Computed values

Task: estimate the DFT-PBEsol result for Heusler TiAlRu2.
Answer: mass per unit volume 8.391 g/cm3, ⟨dNN⟩ 2.611 Å, lattice parameter a 6.030 Å and average Al-site bond length (8 nearest neighbors) 2.611 Å

Q: What does DFT-PBEsol give for MgN2 (I4/mmm)?
A: The mass per unit volume is 2.975 g/cm3, the ⟨dNN⟩ is 1.550 Å, the lattice parameter a is 3.278 Å, the cell length c is 5.437 Å and the average Mg-site bond length (10 nearest neighbors) is 2.339 Å.

Task: estimate the DFT-PBE result for SnC (P63mc) (started as P63mc (form 1)).
Answer: mass per unit volume 6.605 g/cm3, ⟨dNN⟩ 2.200 Å, lattice parameter a 3.594 Å, cell length c 11.75 Å and smallest separation between any tin atom and another atom 2.200 Å

Task: estimate the DFT-PBEsol result for NiCO3 (R-3c).
Answer: mass per unit volume 4.507 g/cm3, ⟨dNN⟩ 1.442 Å, lattice parameter a 4.573 Å, cell length c 14.49 Å and average Ni-site bond length (6 nearest neighbors) 2.047 Å
As measured, it has a density of 4.39 g/cm³ (calcite type) and a = 4.598, c = 14.723 Å (calcite type, 299 K, X-ray diffraction).

Q: What does DFT-PBE give for ordered MgS0.6Se0.4 (R3m)?
A: The mass per unit volume is 2.542 g/cm3, the ⟨dNN⟩ is 2.490 Å, the lattice parameter a is 4.111 Å, the cell length c is 50.29 Å and the average Mg-site bond length (4 nearest neighbors) is 2.517 Å.

Q: What does rev-vdW-DF2 give for PbZnO2 (P4mm)?
A: The mass per unit volume is 7.724 g/cm3, the ⟨dNN⟩ is 2.118 Å, the lattice parameter a is 4.009 Å, the cell length c is 4.074 Å and the average Pb-site bond length (4 nearest neighbors) is 2.374 Å.

Task: estimate the DFT-PBEsol result for BaIr2B2 (I4/mmm).
Answer: mass per unit volume 10.44 g/cm3, ⟨dNN⟩ 2.377 Å, lattice parameter a 3.918 Å, cell length c 11.26 Å and average B-site bond length (4 nearest neighbors) 2.113 Å
As measured, it has a = 3.935 Å.

Q: What does DFT-PBE give for half-Heusler ZrCoSb (F-43m)?
A: The mass per unit volume is 7.970 g/cm3, the ⟨dNN⟩ is 2.640 Å, the lattice parameter a is 6.097 Å and the average Sb-site bond length (4 nearest neighbors) is 2.640 Å.
Experimentally, it has a = 6.068 Å (half-Heusler).

Q: What does DFT-PBE give for Li6NBr3 (C2/m)?
A: The mass per unit volume is 2.585 g/cm3, the ⟨dNN⟩ is 2.119 Å, the lattice parameter a is 8.357 Å, the b-axis lattice constant is 8.058 Å, the cell length c is 6.786 Å and the conventional unit-cell parameter β is 123.9 deg.

Q: What does PBE+D3(BJ) give for WReS2Se2 (P3m1)?
A: The mass per unit volume is 8.954 g/cm3, the ⟨dNN⟩ is 2.441 Å, the lattice parameter a is 3.184 Å, the cell length c is 12.51 Å and the average Re-site bond length (6 nearest neighbors) is 2.471 Å.

Q: What does DFT (r2SCAN) give for cubic SrTiO3?
A: The mass per unit volume is 5.109 g/cm3, the ⟨dNN⟩ is 2.115 Å, the lattice parameter a is 3.907 Å and the average Sr-site bond length (12 nearest neighbors) is 2.763 Å.
In experiments on it, the density is 5110 kg/m³ (298 K) and a = 3.905 Å (cubic perovskite, bulk).

Q: What does DFT-PBE give for BaSrTi2O6 (P4/mmm)?
A: The mass per unit volume is 5.481 g/cm3, the ⟨dNN⟩ is 2.144 Å, the lattice parameter a is 3.982 Å, the cell length c is 7.961 Å and the average Ti-site bond length (6 nearest neighbors) is 1.991 Å.

Q: What does DFT (r2SCAN) give for ordered Sn0.5Si0.5O2 (P2_1)?
A: The mass per unit volume is 3.277 g/cm3, the ⟨dNN⟩ is 1.669 Å, the lattice parameter a is 5.240 Å, the b-axis lattice constant is 8.762 Å, the cell length c is 5.275 Å and the conventional unit-cell parameter β is 118.1 deg.

Task: estimate the DFT-PBE result for CaPbRu2O6 (I-42m).
Answer: mass per unit volume 7.443 g/cm3, ⟨dNN⟩ 2.102 Å, lattice parameter a 5.506 Å, cell length c 8.028 Å and average Ca-site bond length (8 nearest neighbors) 2.590 Å

Task: estimate the DFT-PBE result for SrCaTa2O6 (I-42m).
Answer: mass per unit volume 7.449 g/cm3, ⟨dNN⟩ 2.150 Å, lattice parameter a 5.667 Å, cell length c 8.130 Å and average Ta-site bond length (6 nearest neighbors) 2.035 Å

Task: estimate the PBE+D3(BJ) result for Mg2BiTe2 (P63/mmc).
Answer: mass per unit volume 6.023 g/cm3, ⟨dNN⟩ 2.870 Å, lattice parameter a 4.444 Å, cell length c 16.53 Å and average Bi-site bond length (6 nearest neighbors) 3.089 Å

Task: estimate the DFT-PBEsol result for CsCl-type LaHg.
Answer: mass per unit volume 9.977 g/cm3, ⟨dNN⟩ 3.323 Å, lattice parameter a 3.837 Å and average Hg-site bond length (8 nearest neighbors) 3.323 Å
In the lab, LaHg (Pm-3m) shows a = 3.864 Å (CsCl type).

Task: estimate the DFT-PBEsol result for NiMn (R-3m) (remark: doubtful).
Answer: mass per unit volume 9.171 g/cm3, ⟨dNN⟩ 2.422 Å, lattice parameter a 2.422 Å, cell length c 12.15 Å and average Mn-site bond length (12 nearest neighbors) 2.441 Å

Q: What does DFT-PBEsol give for cubic Ti2C (+1% (001) biaxial strain)?
A: The mass per unit volume is 4.538 g/cm3, the ⟨dNN⟩ is 2.084 Å, the shortest Ti–neighbor distance in the first coordination shell is 2.084 Å, the longest Ti bond length in the first coordination shell is 2.097 Å and the ε⊥ (normal to the (001) plane) is -1.079 %.

Q: What does DFT (r2SCAN) give for CdCuGeSiO6 (R3)?
A: The mass per unit volume is 6.107 g/cm3, the ⟨dNN⟩ is 1.869 Å, the lattice parameter a is 4.941 Å, the cell length c is 14.38 Å and the average Cu-site bond length (3 nearest neighbors) is 2.043 Å.

Task: estimate the DFT-PBEsol result for ordered In0.5Ga0.5P (P3m1).
Answer: mass per unit volume 4.511 g/cm3, ⟨dNN⟩ 2.405 Å, lattice parameter a 3.986 Å, cell length c 6.593 Å and average P-site bond length (4 nearest neighbors) 2.453 Å

Q: What does rev-vdW-DF2 give for SnPbO2 (Cm)?
A: The mass per unit volume is 7.982 g/cm3, the ⟨dNN⟩ is 2.186 Å, the lattice parameter a is 5.103 Å, the b-axis lattice constant is 4.816 Å, the cell length c is 12.12 Å and the conventional unit-cell parameter β is 90.05 deg.

Q: What does DFT-PBE give for Na2TeO (P-6m2) (at 5 GPa)?
A: The mass per unit volume is 4.231 g/cm3, the ⟨dNN⟩ is 2.433 Å and the average Te-site bond length (7 nearest neighbors) is 3.156 Å.

Q: What does DFT-PBEsol give for Cd3BN3 (P4/mmm)?
A: The mass per unit volume is 6.958 g/cm3, the ⟨dNN⟩ is 1.894 Å, the lattice parameter a is 3.308 Å, the cell length c is 8.508 Å and the mean first-shell distance ⟨R⟩ for the Cd site is 2.376 Å.

Q: What does DFT (r2SCAN) give for Pu2C3-type Lu2C3 (I-43d)?
A: The mass per unit volume is 10.05 g/cm3, the ⟨dNN⟩ is 1.777 Å, the lattice parameter a is 7.991 Å and the average Lu-site bond length (9 nearest neighbors) is 2.570 Å.
As measured, it has a density of 9.88 g/cm³ (Pu2C3 type, X-ray density; prepared at 70 kbar, 1300 C, X-ray diffraction) and a = 8.035 Å (Pu2C3 type, prepared at 70 kbar, 1300 C, X-ray diffraction).

Task: estimate the r2SCAN+D3(BJ) result for SI (Aea2).
Answer: mass per unit volume 3.992 g/cm3, ⟨dNN⟩ 2.221 Å, lattice parameter a 14.77 Å, b-axis lattice constant 6.851 Å, cell length c 5.229 Å and mean first-shell distance ⟨R⟩ for the I site 2.499 Å

Q: What does DFT-PBEsol give for MgMnGe2N4 (Cm)?
A: The mass per unit volume is 4.458 g/cm3, the ⟨dNN⟩ is 1.879 Å, the lattice parameter a is 8.988 Å, the b-axis lattice constant is 5.428 Å, the cell length c is 5.182 Å and the conventional unit-cell parameter β is 124.2 deg.

Q: What does DFT-PBEsol give for Cs2SnGeCl6 (P4/mmm)?
A: The mass per unit volume is 3.590 g/cm3, the ⟨dNN⟩ is 2.863 Å, the lattice parameter a is 5.372 Å, the cell length c is 10.74 Å and the average Cl-site bond length (2 nearest neighbors) is 2.685 Å.

Q: What does DFT-PBE give for Mg7Ta (Fm-3m) (+2% uniaxial strain along [001])?
A: The mass per unit volume is 3.441 g/cm3, the ⟨dNN⟩ is 3.078 Å, the shortest Mg–neighbor distance in the first coordination shell is 3.078 Å, the longest Mg bond length in the first coordination shell is 3.120 Å and the avg. transverse strain εT is -0.728 %.

Task: estimate the DFT-PBEsol result for HfPtSi4 (Amm2).
Answer: mass per unit volume 8.911 g/cm3, ⟨dNN⟩ 2.585 Å, lattice parameter a 4.315 Å, b-axis lattice constant 3.508 Å, cell length c 11.96 Å and average Hf-site bond length (10 nearest neighbors) 2.776 Å

Task: estimate the DFT-PBEsol result for Ge (P6_3/mmc).
Answer: mass per unit volume 6.522 g/cm3, ⟨dNN⟩ 2.929 Å, lattice parameter a 2.929 Å, cell length c 9.953 Å and average Ge-site bond length (12 nearest neighbors) 2.969 Å
Measurements on Ge (diamond cubic, Fd-3m) find a density of 5.36 g/cm³.

Q: What does PBE+D3(BJ) give for rhombohedral Sb2Se3 (R-3m)?
A: The mass per unit volume is 6.105 g/cm3, the ⟨dNN⟩ is 2.833 Å, the lattice parameter a is 4.020 Å, the cell length c is 28.02 Å and the mean first-shell distance ⟨R⟩ for the Se site is 2.886 Å.
Experimentally, Sb2Se3 (Pnma) has a density of 5.848 g/cm³. Experimentally, Sb2Se3 (R-3m) has a = 4.02 Å (film, 15 nm, RHEED).